Calculated properties

TaZn2N3 (Cmc21) by HSE06 => calculated band-gap energy 3.61 eV; vs experimental value: TaZn2N3 (alloy, P63mc): band gap = 2.4 eV (film, UV-Vis absorption)
ZnK4Sb2 (R-3m), (10-10) in-plane biaxial strain of -2% by PBEsol => minimum optical phonon frequency ω_min at the Γ point (imaginary modes negative) 20.97 1/cm